revTPSS run on α-MnS finished: mean atomic volume = 16.8 A^3/atom; vs expt.: volume 17.82 Å³/atom (diffraction)